{"formula": "Zn4GeSb3", "sg": "Pm-3m", "xc": "DFT-PBEsol", "calculated band gap [eV]": 0.00}
{"formula": "anorpiment (As2S3)", "sg": "P-1", "xc": "mTASK", "mean electron mass [m_e]": 0.99}
{"formula": "YCuGa", "sg": "C2/m", "xc": "BEEF-vdW", "calculated band gap [eV]": 0.00}
{"formula": "niobium(II) oxide (NbO)", "sg": "Pm-3m", "case": "-1.5% [111] uniaxial strain", "xc": "DFT-PBEsol", "volume [Å³/atom]": 12.2, "lab value": "unstrained NbO (Pm-3m): volume 12.44 Å³/atom (diffraction)"}
{"formula": "ZnPtSn", "sg": "F-43m", "xc": "DFT (r2SCAN)", "elastic constant C44 [GPa]": 29.95, "Poisson's ratio (Hill average)": 0.405, "longitudinal speed of sound in a polycrystal [km/s]": 3.788, "transverse speed of sound in a polycrystal [km/s]": 1.517, "elastic Debye temperature [K]": 189.9}
{"formula": "C30H16N9", "sg": "P-1", "case": "P = 1 GPa", "xc": "r2SCAN+D3(BJ)", "net moment [μB/atom]": 0.02}
{"formula": "Cu2HgSnTe4", "sg": "I-42m", "case": "+1.2% uniaxial strain along [001]", "xc": "SOGGA", "energy relative to the unstrained cell [meV/atom]": 0.415, "uniaxial stress, positive in tension [GPa]": 0.407}
{"formula": "Mn2RuGaN", "sg": "P4/mmm", "xc": "DFT (LDA)", "net moment [μB/atom]": 0.46}
{"formula": "Sc3Rh2Pt", "sg": "P4/mmm", "case": "(001)-plane biaxial strain: -2%", "xc": "hybrid DFT (HSE06)", "calculated band gap [eV]": 0.00}
{"formula": "Hf4FeCuP2", "sg": "Pm", "case": "+2% [001] uniaxial strain", "xc": "DFT (r2SCAN)", "calculated band gap [eV]": 0.00}
{"formula": "YHf2Al4", "sg": "I4/mmm", "xc": "MACE-MPA-0 (machine-learned potential)", "volume [Å³/atom]": 19.8}
{"formula": "ZnCoSe2", "sg": "P-4m2", "xc": "hybrid DFT (HSE06)", "remark": "not the ground state; doubtful: it includes the strain energy of another functional's geometry", "energy of formation [eV/atom]": -0.63}
{"formula": "FeCo3", "sg": "Pm-3m", "case": "in the TiCo3 lattice", "xc": "DFT-PBEsol", "remark": "doubtful", "mean distance to the nearest neighbour [Å]": 2.513, "mean distance from the Fe site to its 12 nearest neighbours [Å]": 2.513}
{"formula": "Cr3Ir", "sg": "Pm-3m", "xc": "DFT (LDA)", "bulk modulus [GPa]": 337}
{"formula": "Fe10Ga5Si", "sg": "Immm", "xc": "mBEEF", "density of states within about 0.4 eV of the Fermi level [states/eV per atom]": 0.636, "spin polarisation near the Fermi level [%]": -39.72, "largest spin moment on one atom [μB]": 2.683}
{"formula": "ordered Cu4Sn0.5Ge0.5", "sg": "P422", "case": "+0.5% [110] uniaxial strain", "xc": "DFT (r2SCAN)", "lattice constant a [Å]": 4.891, "lattice constant c [Å]": 5.885, "density [g/cm³]": 8.252, "mean distance to the nearest neighbour [Å]": 2.431, "shortest distance from Cu to its first shell of neighbours [Å]": 2.387, "longest distance from Cu to its first shell of neighbours [Å]": 2.761}